First-principles data

| Formula | Symmetry | System | Theory | Remark | Result | experiment |
|---|---|---|---|---|---|---|
| Al8Sb7As | Fmm2 | - | PET-OMAD-S+D3(BJ) (machine-learned potential) | - | elastic Debye temperature 284.4 K | - |
| Sr2IrO4 (distrontium iridium tetroxide) | P4/mmm | - | r2SCAN | - | lattice constant a 5.831 Å; lattice constant c 3.391 Å; density 6.212 g/cm³; mean distance to the nearest neighbour 2.130 Å; shortest distance from Ir to its first shell of neighbours 1.913 Å; longest distance from Ir to its first shell of neighbours 1.913 Å | - |
| SnGePb6 | Pmm2 | at 1.5 GPa | r2SCAN | - | longest distance from Pb to its first shell of neighbours 2.954 Å; change in volume -3.984 % | - |
| B20 manganese monogermanide | - | under uniaxial strain of -3% in the [001] direction | PBEsol | - | density 8.402 g/cm³; mean distance to the nearest neighbour 2.373 Å; shortest distance from Ge to its first shell of neighbours 2.373 Å; longest distance from Ge to its first shell of neighbours 2.909 Å; mean transverse strain 0.694 % | - |
| Ca3YPt4 | I4/mmm | under uniaxial strain of -1.5% in the [001] direction | AM05 | - | computed band gap 0.00 eV | - |
| CoPt2Ni3Si6 | P4mm | under uniaxial strain of +0.5% in the [110] direction | LAK | - | density of states within about 0.4 eV of the Fermi level 0.230 states/eV per atom | - |
| In3GaAl2As5P | Cm | - | MS0 | - | computed smallest direct gap 0.966 eV | - |
| Ta5Sb | P-62m | - | SevenNet-l3i5 (machine-learned potential) | doubtful: the cell is unstable against strain in DFT | bulk modulus 181 GPa | - |
| YCoIn5 | P4/mmm | under uniaxial strain of +0.8% in the [001] direction | SCAN | - | density of states within about 0.2 eV of the Fermi level 0.324 states/eV per atom | - |
| BaScAlO4 | Imma | - | PBEsol | - | mean electron mass 0.59 electron masses | - |
| TaNbRu3 | Cmcm | - | PET-MAD-S 1.6 (machine-learned potential) | - | volume 15.7 Å³ per atom | - |
| Sc2NbSb | P4/mmm | - | MS-B86bl | - | energy of formation -0.34 eV per atom | - |
| La3LuCo4Sn2 | Amm2 | 4.5 GPa | PBEsol | - | net moment 0.10 μB per atom | - |
| KCuZnO2 | C2/m | - | MACE-MPA-0 (machine-learned potential) | without LO-TO splitting | top optical phonon 583 cm⁻¹ | - |
| LiGaGeO4 | I-4 | - | PBEsol+D3 | - | volume 12.5 Å³ per atom | LiGaGeO4 (R-3): volume = 12.41 Å³/atom (diffraction) |
| FeAg9Zn2 | P4/mmm | - | PBEsol | - | computed band gap 0.00 eV | - |
| Rb2AgLuF6 | Fm-3m | - | DD-r²SCANH | - | computed band gap 7.58 eV | - |
| FePtPd2 | P3m1 | ++−− spin pattern | optB86b-vdW | - | computed band gap 0.00 eV | - |
| Ba2SrTlO | P4/mmm | - | MACE-MPA-0 (machine-learned potential) | - | elastic constant C44 29.57 GPa; Poisson's ratio (Hill average) 0.255; longitudinal speed of sound in a polycrystal 3.224 km/s; transverse speed of sound in a polycrystal 1.848 km/s; elastic Debye temperature 191.6 K | - |
| CaAl2As2 | P63/mmc | - | PBEsol | - | volume 22.9 Å³ per atom | - |
| SrCuO2 | Cmmm | at the lattice parameters of SrAgO2 | r2SCAN | - | density of states within about 0.2 eV of the Fermi level 0.457 states/eV per atom | - |
| Cs4CdZnSn2 | C2/m | - | r2SCAN | without LO-TO splitting | top optical phonon 221 cm⁻¹ | - |
| C24H14N2O2Te2 | P21/c | - | rVV10 | - | computed smallest direct gap 0.845 eV | - |
| Sc6RuTe2 | P-62m | uniaxial strain ∥ [1-100]: -2.25%, transverse dimensions constant | PBEsol | - | energy relative to the unstrained cell 4.485 meV/atom; uniaxial stress, positive in tension -2.956 GPa | - |